{"compound": "GeTe2", "space_group": "P-3m1, No. 164", "system": "using the PtTe2 cell parameters", "method": "WC", "remark": "without LO-TO splitting", "highest Γ-point phonon frequency [cm^-1]": 195}
{"compound": "Al3PAs2", "space_group": "P3m1, No. 156", "method": "r2SCAN meta-GGA", "unit-cell parameter a [Å]": 3.965, "unit-cell edge length c [Å]": 9.713, "mass per unit volume [g/cm^3]": 3.287, "average nearest-neighbor distance [Å]": 2.412, "min. As–1NN distance [Å]": 2.439, "maximum first-shell bond length around arsenic [Å]": 2.456}
{"compound": "chalcopyrite ZnSiP2", "space_group": "I-42d", "method": "r²SCAN+SOC", "V/N [Å^3/atom]": 18.9}
{"compound": "Cu2CdGeSSe3", "space_group": "Cm, No. 8", "method": "DFT (PBEsol)", "remark": "doubtful: the gap is so narrow that the bands may be crossed or inverted", "calculated VBM–CBM gap [eV]": 0.02}
{"compound": "Ca3MoO6", "space_group": "R3", "method": "HSE06 hybrid DFT", "calculated VBM–CBM gap [eV]": 4.12}
{"compound": "Ba2SnTe3", "space_group": "P-3m1", "method": "rev-vdW-DF2", "remark": "without LO-TO splitting", "highest Γ-point phonon frequency [cm^-1]": 127}
{"compound": "Al5AsSb4", "space_group": "R3m, No. 160", "system": "under biaxial strain of -2.4% in the (0001) plane, other dimensions fixed", "method": "HSE06 hybrid DFT", "calculated VBM–CBM gap [eV]": 1.22}
{"compound": "ZrAl2", "space_group": "P6/mmm, No. 191", "method": "HSE06 hybrid DFT", "density of states within about 0.2 eV of the Fermi energy [states/eV per atom]": 0.304, "average Fermi velocity [10⁵ m/s]": 7.913}
{"compound": "Rh2CuSi", "space_group": "Fm-3m, No. 225", "method": "r2SCAN meta-GGA", "mass per unit volume [g/cm^3]": 9.922, "average nearest-neighbor distance [Å]": 2.529, "unit-cell parameter a [Å]": 5.839, "⟨d⟩ from the Si site to its 8 NNs [Å]": 2.529}
{"compound": "NaAsS2", "space_group": "Cc, No. 9", "method": "DFT-LDA", "arithmetic mean of the Voigt and Reuss shear moduli [GPa]": 12.06, "VRH-averaged elastic modulus E [GPa]": 31.17, "Poisson's ratio (Voigt–Reuss–Hill average)": 0.292, "polycrystalline P-wave velocity [km s⁻¹]": 3.601, "transverse acoustic velocity vT in polycrystalline form [km s⁻¹]": 1.952, "Debye temperature derived from elastic moduli [K]": 234.1}
{"compound": "CdMgSeTe", "space_group": "I212121", "method": "r²SCANh", "calculated min. direct gap [eV]": 2.291}
{"compound": "hexagonal CrSi2", "system": "(0001)-plane biaxial strain: -3%", "method": "DFT (PBEsol)", "V/N [Å^3/atom]": 11.1, "experimental value": "unstrained CrSi2 (P6422): volume = 12.02 Å³/atom (diffraction)"}
{"compound": "Ba4AsBiO", "space_group": "I4mm, No. 107", "method": "r2SCAN meta-GGA", "effective mass of electrons [mₑ]": 0.25}
{"compound": "RbBa2AgBr6", "space_group": "R3", "method": "MACE-MPA-0 (machine-learned potential)", "lowest ω_opt(Γ) (< 0 if imaginary) [cm^-1]": 28.98}
{"compound": "AlP", "space_group": "P42/mnm, No. 136", "method": "r2SCAN meta-GGA", "mass per unit volume [g/cm^3]": 2.247, "average nearest-neighbor distance [Å]": 2.352, "unit-cell parameter a [Å]": 6.634, "unit-cell edge length c [Å]": 3.893, "⟨d⟩ from the P site to its 4 NNs [Å]": 2.369, "experimental value": "AlP (F-43m): density = 2.42 g/cm³"}
{"compound": "AlTe", "space_group": "Fm-3m, No. 225", "method": "HSE06 hybrid DFT", "V/N [Å^3/atom]": 24.5}